Calculated properties

1. Ga$_{5}$AlN$_{6}$ (P3m1, trigonal), O replacing N (O$_\text{N}$) (site 6 of 6), x_O = 16.7%: DFT-PBE calculated widest gap near the Fermi level 0.540 eV, calculated gap between filled and empty levels 0.000 eV
2. BaAgAs (P6$_{3}$/mmc, hexagonal), (11$\bar{2}$0) surface, t$_{film}$ = 4.6 Å: DFT-r2SCAN ionization potential 3.44 eV
3. In$_{2}$AlN$_{2}$As (Pm, monoclinic), Zn replacing Al (Zn$_\text{Al}$) (site 1 of 2), 1 of 4 replaced: DFT-PBEsol density of states within about 0.4 eV of the Fermi level 0.085 states/eV per atom
4. Ru$_{3}$Ga (P6$_{3}$/mmc, hexagonal), (0001) surface, t$_{film}$ = 4.4 Å: DFT-PBE work function 4.79 eV
5. InGa$_{2}$Sb$_{3}$ (P3m1, trigonal), (11$\bar{2}$0) surface, t$_{film}$ = 6.6 Å: DFT-PBEsol electron affinity 4.60 eV
6. B31 MnP, (001) surface, t$_{film}$ = 5.8 Å: DFT-PBE mean distance to the nearest neighbour 2.278 Å, distance between the film's outermost nuclei 5.174 Å, shortest distance between two atoms 2.243 Å
7. RbNaF$_{2}$ (P4/mmm, tetragonal), (110) surface, t$_{film}$ = 13.2 Å: DFT-r2SCAN ionization potential 5.86 eV
8. Pt$_{5}$Pd$_{3}$ (P2/m, monoclinic), In replacing Pd (In$_\text{Pd}$) (next to 6 Pd and 6 Pt), x_In = 8.33%: DFT (LDA) lattice constant a 5.509 Å, lattice constant b 2.741 Å, lattice constant c 7.789 Å, mean distance from the doped site to its 12 nearest neighbours 2.759 Å, change in volume per atom 0.892 %
9. Mo3WS8, sheet: Stillinger-Weber (force field) (remark: doubtful: the cell and its end members may not have kept one structure) energy of mixing from MoS2 and WS2 as such sheets 0.048 meV/atom
10. Li$_{2}$CuP (P6$_{3}$/mmc, hexagonal), Pb replacing Li (Pb$_\text{Li}$), 1 of 16 replaced: DFT-PBE substitution energy 2.94 eV
11. HfSSe (P3m1, trigonal), Bi replacing Se (Bi$_\text{Se}$), x_Bi = 11.1%: MS2 calculated gap between filled and empty levels 0.000 eV
12. B2O3 (R-3c), sheet, 2 layers: rev-vdW-DF2 electron effective mass 0.60 m_e
13. ZB InP, (110) surface, t$_{film}$ = 12.6 Å: RPBE+D3(BJ) ionization potential 5.25 eV [observed: ionisation energy 5.85 eV ((110) face, photoemission)]
14. ZrTiO$_{4}$ (I4$_{1}$/a, tetragonal): DFT-PBE (remark: doubtful: it includes the strain energy of another functional's geometry) formation energy -3.22 eV/atom [observed: ZrTiO4 (Pbcn): formation enthalpy -2024.1 kJ/mol (298 K)]
15. LaPtGe (I4$_{1}$md, tetragonal): DFT-PBE volume 23.3 Å³/atom
16. akimotoite (MgSiO$_{3}$), (10$\bar{1}$1) surface, t$_{film}$ = 8.0 Å: DFT-r2SCAN (remark: doubtful: it includes the strain energy of another functional's geometry) surface energy 1.90 J/m2
17. InGaTe2, sheet: DFT-HSE06 (remark: doubtful) ionization potential 5.73 eV
18. In$_{2}$GaPAs$_{2}$ (Imm2, orthorhombic), Zn replacing In (Zn$_\text{In}$) (next to 4 As), 1 of 10 replaced: DFT-PBE lattice constant a 4.166 Å, lattice constant b 4.185 Å, lattice constant c 17.89 Å, mean distance from the doped site to its 4 nearest neighbours 2.476 Å, change in volume per atom -2.229 %
19. InAl$_{2}$N$_{3}$ (Cmc2$_{1}$, orthorhombic): DFT-PBEsol density 4.891 g/cm³, mean distance to the nearest neighbour 1.931 Å, lattice constant a 3.233 Å, lattice constant b 17.15 Å, lattice constant c 5.163 Å, mean distance from In to its 4 nearest neighbours 2.130 Å
20. HfTiSSe$_{3}$ (P3m1, trigonal), As replacing Se (As$_\text{Se}$) (site 3 of 3), 1 of 12 replaced: PBE+D3(BJ) substitution energy 1.60 eV
21. Pb2SeTe (R-3m), neutral Te-on-Se antisite, 28-atom cell, from the pure elements: DFT-r2SCAN (remark: doubtful: it includes the strain energy of another functional's geometry) formation energy 0.59 eV
22. Cu$_{2}$InAlO$_{4}$ (P$\bar{3}$m1, trigonal), (10$\bar{1}$0) surface, t$_{film}$ = 10.6 Å: DFT-PBEsol electron affinity 4.47 eV
23. SnSiC$_{2}$ (P3m1, trigonal), neutral missing Si atom (v$_\text{Si}$) (site 1 of 3), 36-atom cell, μ$_{i}$ = μ$_{i}$(pure element): DFT-PBEsol formation energy 7.25 eV
24. ZrTa2C3 (P-3m1), (10-10) surface, 11.0 Å film: DFT-PBEsol work function 4.44 eV
25. In$_{2}$GaAl$_{4}$PAs$_{6}$ (Cm, monoclinic): GFN1-xTB (tight binding) bulk modulus 64 GPa
26. Pt$_{2}$Pd$_{4}$GeSi$_{2}$ (Amm2, orthorhombic), Ni replacing Pt (Ni$_\text{Pt}$) (4-fold site), 1 of 8 replaced: DFT-r2SCAN density of states within about 0.4 eV of the Fermi level 0.211 states/eV per atom
27. NiCu5 (C2/m), (100) surface, 4.1 Å film: DFT-PBEsol density of states within about 0.2 eV of the Fermi level 0.435 states/eV per atom
28. BN (P$\bar{6}$m2, hexagonal), 2D slab, 3 layers thick: r2SCAN+rVV10 ionization potential 6.02 eV
29. Sb$_{6}$SSe$_{2}$Te$_{6}$ (Cm, monoclinic): SevenNet-l3i5+D3(BJ) (machine-learned potential) shear modulus (Hill average) 16.25 GPa, Young's modulus (Hill average) 43.63 GPa, Poisson's ratio (Hill average) 0.342
30. As$_{2}$Se$_{3}$ (C2/m, monoclinic), 2D slab, 2 layers thick: DFT (LDA) electron effective mass 0.14 m_e
31. L12 TiZn3 (Pm-3m), (111) surface, 13.4 Å film: optB86b-vdW work function 4.09 eV
32. CdO (P4$_{2}$/mnm, tetragonal), (100) surface, t$_{film}$ = 6.1 Å: DFT-PBEsol mean distance to the nearest neighbour 2.095 Å, distance between the film's outermost nuclei 3.654 Å, shortest distance between two atoms 2.080 Å